DFT results

G0W0 from r2SCAN gives zinc-blende beryllium monosulfide (structure relaxed at the r²SCAN level) a calculated band gap of 4.9 eV. In the lab, it shows a band gap of 5.5 eV.

B3LYP predicts that B2 caesium bromide (remark: of the electrons alone, at long wavelengths) has a refr. index of 1.64 and a n$_{max}$ − n$_{min}$ of 0.000. In experiments on it, the refractive index is 1.662 (single crystal).

r2SCANh gives MnGeP$_{2}$ (manganese germanium phosphide) (space group I-42d) an atomic volume of 21 Å³ per atom.

revTPSS predicts that BiPdLa (space group F-43m) has a polycrystalline shear modulus G of 36.3 GPa, an isotropic Young's modulus of 94.4 GPa, an isotropic Poisson ratio ν of 0.299, a c$_{11}$ of 141 GPa, a c$_{12}$ of 46.9 GPa and a c$_{13}$ of 46.9 GPa. In the lab, it shows a Young's modulus of 83 GPa (half-Heusler, polycrystal, PEM).

HSE06+D3 predicts that Al$_{3}$Ni$_{2}$Ce (space group P6/mmm) has a Θ$_{D}$ of 473 K.

HSE predicts that D024 ZrPd3 (space group P63/mmc) has an enthalpy of formation of -1.0 eV/atom. Measurements on it find a formation enthalpy of -338 kJ/mol.

GGA-PBE predicts that Li$_{3}$N (trilithium nitride) (space group P6/mmm) has an a of 3.635 Å and a cell length c of 3.870 Å. In the lab, it shows a = 3.652, c = 3.866 Å (hexagonal).

r2SCAN+D3 predicts that Re$_{2}$O$_{7}$ (perrhenic anhydride) (space group P2$_{1}$2$_{1}$2$_{1}$) (remark: D3 may have made this false) has an enthalpy of formation of -1.6 eV/atom. In experiments on it, the formation enthalpy is -1263 kJ/mol (298 K).

BLYP predicts that Rb(H2SeO3)(HSeO3) (space group P212121) has a calculated band gap of 4.0 eV. When it is measured, the optical gap is 4.84 eV (single crystal, 293 K, optical absorption edge).

vdW-DF-cx gives PbSiO$_{3}$ (lead(II) metasilicate) (space group P2/c) an a of 11.185 Å, a b lattice parameter of 7.030 Å, a cell length c of 12.960 Å and a unit-cell angle β of 119.45 °. Experimentally, it has a = 11.195, b = 7.037 Å (single crystal, single-crystal X-ray diffraction, on the paper's own axes).

revTPSS gives β-cadmium tellurite a calculated minimum direct band gap of 2.76 eV.

optB88-vdW predicts that Hg$_{3}$Tl$_{2}$S$_{4}$ (space group C2/c) has an enthalpy of formation of -0.2 eV/atom.

DD-r2SCANH with spin-orbit coupling predicts that Ti$_{5}$Sr$_{2}$Ba$_{3}$O$_{15}$ (space group C2/m) (structure relaxed at the r²SCAN level) has a calculated minimum direct band gap of 3.73 eV. Experimentally, Ba0.6Sr0.4TiO3 (alloy, Pm-3m) has a smallest direct gap of 3.55 eV (film, optical transmission).

r2SCANh predicts that double perovskite barium nickel tungstate has a spin moment of nickel of 1.73 μB. Experimentally, it has an ordered moment of 2.3 μB (perovskite, for Ni, neutron diffraction).

LC-ωPBE predicts that chalcopyrite copper aluminium disulphide (structure relaxed at the r²SCAN level) has a calculated band gap of 7.9 eV. In the lab, it shows a band gap of 3.6 eV (chalcopyrite).

r2SCAN0 predicts that BaSO4 (space group Pnma) has a bulk modulus B$_{0}$ of 60 GPa. Measurements on it find a bulk modulus of 54.5 GPa (barite, isotropic polycrystal average).

r2SCANh gives bcc Fe (space group Im-3m) a Θ$_{D}$ of 397 K. In experiments on it, the Debye temperature is 470 K (compiled low-temperature limit).

optB86b-vdW gives monoclinic copper germanium sulphide (space group Cc) a polycrystalline shear modulus G of 32.6 GPa, an isotropic Young's modulus of 85.7 GPa, an isotropic Poisson ratio ν of 0.316, a c$_{11}$ of 134 GPa, a c$_{12}$ of 54.5 GPa and a c$_{13}$ of 46.9 GPa.

PBE0 predicts that D022 VAl3 (space group I4/mmm) has a net magnetic moment μ of 0.0 μB per atom.

r2SCAN+D4 predicts that MgCu$_{2}$SiS$_{4}$ (space group Pmn2$_{1}$) has an atomic volume of 18 Å³ per atom. In experiments on it, the volume is 18.83 Å³/atom (293 K, diffraction).

r2SCAN+rVV10 predicts that L21 SnNiCu$_{2}$ has an atomic volume of 13 Å³ per atom. Experimentally, SnNiCu2 (Fm-3m) has a volume of 13.26 Å³/atom (diffraction).

LDA gives α-MnMoO4 (space group C2/m) (remark: it relaxed far from the starting structure; in its own antiferromagnetic order) a net magnetic moment μ of 0.0 μB per atom.

optB88-vdW predicts that SnAu$_{2}$K$_{2}$S$_{4}$ (space group P-1) has a calculated minimum direct band gap of 1.72 eV.

LAK predicts that triclinic cupric tungstate has an a of 4.777 Å, a b lattice parameter of 4.915 Å, a cell length c of 5.957 Å, a lattice angle α of 88.06 °, a unit-cell angle β of 81.23 ° and a unit-cell parameter γ of 86.85 °. Measurements on CuWO4 (P-1) find a = 4.709, b = 5.845, c = 4.884 Å (triclinic cuproscheelite, powder x-ray diffraction, on the paper's own axes).